With WC, we obtain for HgSeSn3Te3 [Amm2, no. 38] (cell parameters taken from PbSn3Te3Se) a density of states N(E) averaged over approximately E_F ± 0.2 eV of 0.093 states/eV per atom.
With PBEsol+DMFT, we obtain for lanthanum palladium silicide (La2PdSi) [Amm2, no. 38] (cell parameters taken from La2CuSi) a calculated bandgap of 0.00 eV.
Calculations on Sb3GaAlN5 [R3m] with PBEsol yield a density of states N(E) averaged over approximately E_F ± 0.2 eV of 0.294 states/eV per atom.
Calculations on H4K4SSe2Te [Cm, no. 8] with r2SCAN yield an electron effective mass m* of 0.41 m0.
Calculations on LaMg [Cmcm] with r2SCAN yield a density of states N(E) averaged over approximately E_F ± 0.2 eV of 1.018 states/eV per atom, an average electron speed at the Fermi level of 3.234 10⁵ m/s, an unscreened plasma energy averaged over polarisation directions of 3.654 eV and a mean ρ_0 × λ over crystal directions of 15.22 10⁻¹⁶ Ω m².
With LDA, we obtain for magnesium tin selenide (MgSnSe2) [R-3m, no. 166] (remark: doubtful: it includes the strain energy of another functional's geometry) a ΔE_f of -0.79 eV atom⁻¹.
Calculations on ordered GaP0.75As0.25 [P3m1, no. 156] with PBEsol+D3(BJ) yield a lowest zone-centre optic mode frequency (negative when imaginary) of 53.08 cm-1.
With r2SCAN, we obtain for intermetallic Cr3WCu4Al4 [I4mm, no. 107] a ΔE_f of -0.09 eV atom⁻¹.
With Stillinger-Weber (force field), we obtain for Cd3Hg5S6Se2 [P3m1] an elastic constant C44 of 24.68 GPa, a Poisson's ratio (Voigt–Reuss–Hill average) of 0.306, a v_L (polycrystal) of 3.816 km/s, a shear sound speed (polycrystalline) of 2.018 km/s and a Debye temperature derived from elastic moduli of 227.5 K.
Calculations on intermetallic V3Pd2 [I4/mmm, no. 139] with PBEsol yield a ΔE_f of -0.22 eV atom⁻¹.
With PBEsol, we obtain for magnesium zinc antimonide (MgZn2Sb2) [C2/m, no. 12] an average volume per atom of 23.0 Å³/atom.
With PBEsol, we obtain for CdGdPtGe2 [I-4m2] an elastic constant C13 of 87.50 GPa, an elastic constant C33 of 171.1 GPa, an elastic constant C44 of 48.58 GPa, a highest spin moment of any atom of 6.976 μB, a Poisson's ratio (Voigt–Reuss–Hill average) of 0.327 and a v_L (polycrystal) of 3.930 km/s.
With LDA, we obtain for B1 barium monotelluride (+1.5% isotropic strain within the (001) plane) an average volume per atom of 41.4 Å³/atom. When unstrained BaTe (Fm-3m) is measured, the volume is 42.62 Å³/atom (diffraction).
With r2SCAN, we obtain for VRhPtZn [I-4m2] a magnetization M of 0.23 μB per atom.
Calculations on BiCsSSe [Cm, no. 8] with PBEsol0 (remark: doubtful: it includes the strain energy of another functional's geometry) yield an E_mix (ref. CsBiSe2 and CsBiS2, both R3m) of 5.992 meV per atom.
Calculations on titanium zinc antimonide (Ti2ZnSb3) [P-4m2, no. 115] with r2SCAN yield a cell length a of 3.827 Å, a unit-cell edge length c of 8.274 Å, a theoretical density of 7.215 g/cm³ and a mean nearest-neighbor separation of 2.806 Å.